1. silver cadmium bismuth oxide (Ag₃Cd₂BiO₆) (#12): MACE-MPA-0 (machine-learned potential) volume 16.6 Å^3/atom
2. SbAs₃Te₆ (#11): GGA-PBEsol volume 29.6 Å^3/atom
3. MoFe3Te4 (P-43m): GGA-PBEsol volume 23.4 Å^3/atom
4. WGaBr6 (F-43m): PET-MAD-S 1.6 (machine-learned potential) volume 32.7 Å^3/atom
5. magnesium indium nitride (Mg₃InN₃) (#194): HSE volume 14.6 Å^3/atom
6. Se (#67): r2SCAN+D3(BJ)+SOC volume 29.7 Å^3/atom [expt.: Se (P21/c): volume 30.28 Å³/atom (diffraction)]
7. Pd3Au2Ga2 (C2/m), -2% uniaxial strain along [001]: HSE12s (remark: doubtful: the cells may differ in a second way, such as a distortion that only some of them made, so their differences needn't come from the stated change) volume 16.0 Å^3/atom
8. V₂Al intermetallic (#69): AM05 volume 13.7 Å^3/atom
9. LaScAl2O6 (P-3m1): PET-OMat-S (machine-learned potential) volume 12.1 Å^3/atom
10. magnesium cadmium zinc oxide (Mg₂CdZnO₄) (#156), +1.2% biaxial strain in the (0001) plane: optPBE-vdW volume 13.6 Å^3/atom
11. barium vanadium sulfide (BaVS₃) (#221), at 2 GPa: mBEEF (remark: doubtful) volume 21.2 Å^3/atom [expt.: BaVS3 (P63/mmc) at ambient pressure: volume 22.06 Å³/atom (diffraction)]
12. Cd₃Zn₃Se₅Te (#156): LDA+U volume 25.1 Å^3/atom
13. rock salt YSe (#225), at 4.5 GPa: rSCAN volume 22.6 Å^3/atom [expt.: YSe (Fm-3m) at ambient pressure: volume 23.19 Å³/atom (diffraction)]
14. Mo₅Ru₂ intermetallic (#12): GGA-PBEsol volume 14.9 Å^3/atom
15. scandium oxide (Sc₂O₃) (#61), +1.2% biaxial strain in the (100) plane: GGA-PBEsol volume 11.5 Å^3/atom [expt.: unstrained Sc2O3 (Ia-3): volume 11.80 Å³/atom (diffraction)]
16. Pb₅Se₂Te₃ (#71): r²SCAN volume 32.7 Å^3/atom
17. Zr2TaMn3 (P4/mmm), -0.8% uniaxial strain along [001]: SevenNet-l3i5 (machine-learned potential) volume 16.1 Å^3/atom
18. Bi₃S₃O₂ (#139), at 2 GPa: PET-OMAD-S+D3(BJ) (machine-learned potential) volume 19.1 Å^3/atom [expt.: Bi3S3O2 (I4/mmm) at ambient pressure: volume 20.31 Å³/atom (diffraction)]
19. Pd4Ag5 (Immm), -3% biaxial strain in the (100) plane: r²SCAN volume 15.7 Å^3/atom
20. Mn₅Fe₂Ni₇ intermetallic (#123), +2.4% biaxial strain in the (001) plane: r²SCAN volume 12.5 Å^3/atom
21. CHP5O3 (Cc): rVV10 volume 14.8 Å^3/atom
22. manganese bromide (MnBr₃) (#148), no spin: r2SCAN+rVV10 volume 25.0 Å^3/atom
23. rubidium magnesium bismuth chloride (RbMgBiCl₆) (#149), at 1.5 GPa: HSE volume 29.9 Å^3/atom
24. FrK2NbO4 (I-42m): r²SCAN volume 22.0 Å^3/atom